DFT (PBEsol) gives CaCu5-type YCo5 a net magnetic moment μ of 1.1 μB/atom. As measured, it has a saturation moment per atom of 1.333 μB (4 K, saturation magnetisation).
DFT (PBEsol) gives RbKCdO2 (I4mm) (+3% biaxial strain in the (001) plane) a volume per atom of 24 Å³/atom.
DFT (r2SCAN) predicts that ordered GaTe0.5S0.5 (P4/mmm, #123) (at 3 GPa) has an a-axis length of 3.890 Å, a c lattice constant of 5.510 Å, a ρ of 5.957 g cm⁻³, an average nearest-neighbor distance ⟨dNN⟩ of 2.751 Å, a distance from sulfur to the closest atom in its first coordination shell of 2.751 Å and a longest S bond length in the first coordination shell of 2.755 Å.
DFT (r2SCAN) predicts that MoSn3S5Se3 (Cm) has a ρ of 4.766 g cm⁻³, an average nearest-neighbor distance ⟨dNN⟩ of 2.517 Å, an a-axis length of 12.82 Å, a b lattice parameter of 7.609 Å, a c lattice constant of 7.375 Å and a conventional unit cell angle β of 124.6 degrees.
SCAN+rVV10 predicts that Y4Au3Zn (P4/mmm, #123) (-1% biaxial strain in the (001) plane) has a DOS within ~0.2 eV of EF of 0.509 states/eV per atom.
hybrid DFT (HSE06) predicts that CoNi2Pt3Al6 (Pm) (on the lattice of CoNi2Cu3Al6) has a calculated energy band gap of 0.0 eV.
hybrid DFT (HSE06) gives K2HfHF5 (Amm2, #38) (at 8 GPa) a calculated energy band gap of 6.9 eV.
PBEsol+SOC predicts that MnCo3Al2 (P4/mmm, #123) has a DOS within ~0.2 eV of EF of 0.565 states/eV per atom, a largest atomic spin magnetic moment of 2.599 Bohr magnetons and a maximum absolute m_orb over all atomic sites of 0.026 Bohr magnetons.
GFN1-xTB (tight binding) gives W3MoS8 (Imm2) (-3% biaxial strain in the (010) plane, other dimensions held) (remark: doubtful: it relaxed to a cell whose proportions differ from the given one's by over 8%) a calculated minimum direct band gap of 1.658 eV. As measured, Mo0.25W0.75S2 (alloy, P63/mmc) has an optical gap of 1.9 eV (1 layer, reflectance contrast at room temperature).
MACE-MPA-0 (machine-learned potential) gives CdAl4As2P2S (Pm, #6) a volume per atom of 23 Å³/atom.
rev-vdW-DF2 predicts that Sr2CdGeN (P21/m, #11) has a DOS within ~0.2 eV of EF of 0.450 states/eV per atom.
DFT (r2SCAN) gives RhPd2Pt2 (C2/m) (on the lattice of RhNi2Pt2) a DOS within ~0.2 eV of EF of 1.522 states/eV per atom.